Simulation summary

Q: What does MACE-MPA-0 (machine-learned potential) give for Ga<sub>5</sub>N<sub>2</sub>P<sub>2</sub>As (Cm)?
A: The cell volume per atom is 17.4 Å³/atom.

Task: estimate the LDA result for NaPb3 (P4/mmm) (remark: doubtful).
Answer: cell volume per atom 26.7 Å³/atom
As measured, NaPb3 (Pm-3m) has a volume of 28.93 Å³/atom (diffraction).

Q: What does r2SCAN give for Nb<sub>3</sub>Mo<sub>3</sub>C<sub>4</sub> (P4mm) (at 2.5 GPa)?
A: The cell volume per atom is 12.2 Å³/atom.

Task: estimate the HSE06+SOC result for LiCuCl2 (R-3m) (at 9 GPa).
Answer: calculated E<sub>g</sub> 4.60 eV

Q: What does LDA give for ZrCoBi (F-43m)?
A: The calculated E<sub>g</sub> is 0.99 eV.

Q: What does r2SCAN give for ordered Sn<sub>0.25</sub>Si<sub>0.75</sub> (P3m1) (at 3 GPa)?
A: The ΔV/V<sub>0</sub> is -3.651 %.

Task: estimate the PET-OMat-S (machine-learned potential) result for KLiMnS<sub>2</sub> (I-4m2) (remark: not the ground state).
Answer: cell volume per atom 22.0 Å³/atom

Q: What does AM05 give for Mg<sub>2</sub>CuZnO<sub>4</sub> (P4mm)?
A: The N(E) within ~0.2 eV of E<sub>F</sub> is 0.400 states/eV per atom and the largest on-site spin moment is 0.000 μ_B.

Q: What does PBEsol give for MoAg (Cmmm) (+2% uniaxial strain along [001])?
A: The longest Ag bond length in the first coordination shell is 3.012 angstrom and the average Poisson strain is -0.558 %.

Task: estimate the PBE result for CaCdHg6S8 (P-42m) (at 2 GPa) (remark: doubtful: the gap is so narrow that the bands may be inverted).
Answer: conduction-band effective mass 0.05 m_e

Q: What does MACE-MPA-0 (machine-learned potential) give for Hf4ZrC2N3 (Imm2) (+1% biaxial strain in the (001) plane, other dimensions held)?
A: The E<sub>strain</sub> is 4.970 meV atom⁻¹ and the ⟨σ<sub>∥</sub>⟩ (tension positive) is 6.434 GPa.

Q: What does AM05 give for BaSrSn<sub>2</sub>Se<sub>6</sub> (Imm2)?
A: The formation enthalpy is -0.99 eV per atom.

Task: estimate the mBJ result for Cu2SnGeO6 (R3).
Answer: largest on-site spin moment 0.780 μ_B

Task: estimate the PBE result for Mg<sub>3</sub>Hg<sub>2</sub>ZnTe<sub>6</sub> (P3m1) (remark: doubtful).
Answer: lattice parameter c 22.57 angstrom

Task: estimate the PBE result for ordered Ge<sub>0.5</sub>Si<sub>0.5</sub>O<sub>2</sub> (I4<sub>1</sub>md).
Answer: min. optical phonon freq. at Γ (imag. as negative) 189.6 cm⁻¹, mean electronic dielectric constant ε<sub>∞</sub> 3.922, long-wavelength refractive index n<sub>∞</sub> averaged over polarisation directions 1.980 and optical anisotropy Δn (n<sub>e</sub> − n<sub>o</sub>) 0.070

Task: estimate the PBEsol result for ordered NbAs<sub>0.25</sub>P<sub>0.75</sub> (Pmm2) (under uniaxial strain of +0.75% in the [010] direction).
Answer: longest P bond length in the first coordination shell 2.541 angstrom and average Poisson strain -0.250 %

Task: estimate the LDA result for W<sub>3</sub>NbS<sub>4</sub>Te<sub>4</sub> (Pm).
Answer: N(E) within ~0.4 eV of E<sub>F</sub> 0.380 states/eV per atom

Task: estimate the LDA result for Sn<sub>2</sub>Si<sub>6</sub>C<sub>7</sub>Ge (P3m1).
Answer: N(E) within ~0.4 eV of E<sub>F</sub> 0.110 states/eV per atom

Q: What does r2SCAN give for Si (Ia-3)?
A: The Voigt–Reuss–Hill shear modulus is 76.12 GPa, the VRH-averaged elastic modulus E is 179.1 GPa, the energy per atom referenced to the C2/m structure is 104.1 meV atom⁻¹, the Poisson's ratio (Voigt–Reuss–Hill average) is 0.176, the calculated Vickers hardness (empirical relation) is 11.49 GPa and the polycrystalline P-wave velocity is 8.748 km s⁻¹.
When Si (Fd-3m) is measured, the shear modulus is 66.6 GPa (isotropic aggregate from single-crystal elastic constants), the Young's modulus is 163 GPa (single crystal, listed for {111} crack plane), the Poisson's ratio is 0.28 (298 K) and the longitudinal speed of sound is 8490 m/s (typical value). When Si (amorphous) is measured, the Knoop hardness is 1183 kgf/mm², or 11.6 GPa.

Task: estimate the MACE-MPA-0 (machine-learned potential) result for Al<sub>2</sub>TaNbO<sub>8</sub> (P2).
Answer: formation enthalpy -3.00 eV per atom

Task: estimate the r2SCAN result for hexagonal Na<sub>3</sub>Sb (at 1 GPa).
Answer: ΔV/V<sub>0</sub> -4.392 %

Q: What does vdW-DF-cx give for calcite-type ScBO<sub>3</sub> (R-3c) (+1.2% [0001]/[1-100] shear strain)?
A: The E<sub>strain</sub> is 0.367 meV atom⁻¹ and the τ is 0.984 GPa.

Q: What does PBEsol give for HfSn<sub>3</sub>O<sub>8</sub> (Pmmm)?
A: The conduction-band effective mass is 0.19 m_e.

Q: What does PET-OMat-S (machine-learned potential) give for CdMg<sub>7</sub>S<sub>6</sub>Te<sub>2</sub> (P3m1)?
A: The formation enthalpy is -1.15 eV per atom.

Q: What does rev-vdW-DF2 give for MoReS<sub>4</sub> (Cm)?
A: The cell volume per atom is 17.6 Å³/atom.

Q: What does PBEsol give for Ga<sub>2</sub>AlP<sub>3</sub> (Cm)?
A: The formation enthalpy is -0.45 eV per atom.

Q: What does PET-MAD-S 1.6+D3(BJ) (machine-learned potential) give for ScAl2BN4 (Cm)?
A: The formation enthalpy is -1.42 eV per atom.

Q: What does PBE give for TaNbO<sub>5</sub> (Pmm2)?
A: The lattice parameter along the a axis is 3.856 angstrom, the b-axis lattice constant is 13.06 angstrom, the lattice parameter c is 3.952 angstrom, the density is 5.903 g/cm³, the avg. NN distance r<sub>NN</sub> is 1.888 angstrom and the shortest Nb–neighbor distance in the first coordination shell is 1.792 angstrom.

Task: estimate the LDA result for CuSnO<sub>2</sub> (P4mm) (under uniaxial strain of +3% in the [100] direction, other dimensions fixed).
Answer: calculated E<sub>g</sub> 0.00 eV

Task: estimate the r2SCAN result for CuCrS2 (R-3m).
Answer: conduction-band effective mass 0.68 m_e

Q: What does PET-MAD-S 1.6 (machine-learned potential) give for PtZn<sub>2</sub> (Fm-3m)?
A: The formation enthalpy is -0.42 eV per atom.

Task: estimate the SCAN result for LaScBr4Cl2 (Pm) (-1.5% uniaxial strain along [001]) (remark: doubtful: the cell may not be fully relaxed).
Answer: hole effective mass (harmonic mean over directions) 2.170 m_e